Formula	Space group	Case	Method	Theoretical energy band gap [eV]	expt.
orthorhombic copper zinc germanium sulfide	Ama2, no. 40	-1.5% biaxial strain in the (100) plane	HSE06	0.00	unstrained Cu2ZnGeS4 (Pmn21): band gap = 2.02 eV (300 K, polarized absorption)
Au2AgCu2In2	C2/m	-	HSE06	0.00	-
orthorhombic HgMgTe4Zn2	Amm2, no. 38	+1% biaxial strain in the (010) plane	HSE06	1.31	-
tetragonal AgAsMnTe4Zn	I-4, no. 82	on the lattice of AgLiMnAsTe4	evGW0@r2SCAN	1.16	-
rhombohedral Al4IrNi2Rh	R-3m, no. 166	-	LDA	0.00	-
trigonal CaO6TeZr	P312, no. 149	-	HSE06	4.67	-
defect chalcopyrite mercury gallium selenide	I-4, no. 82	+3% uniaxial strain along [001]	r²SCAN	1.36	unstrained HgGa2Se4 (I-4): band gap = 1.95 eV (300 K, unpolarized, optical absorption)
tetragonal AuV	P4/mmm, no. 123	+3% uniaxial strain along [001]	OFR2	0.00	-
rhombohedral GaO3Ru	R-3, no. 148	-	v2-sregTM	0.00	-
orthorhombic Co5Ga3	Cmmm, no. 65	-	rMS-RPBEl	0.00	-
rhombohedral BeCd6S3Te4	R3m, no. 160	-	r²SCAN	0.53	-
rhombohedral perovskite AlBiO3	-	+0.5% biaxial strain in the (11-20) plane	DD-r2SCANH	4.76	-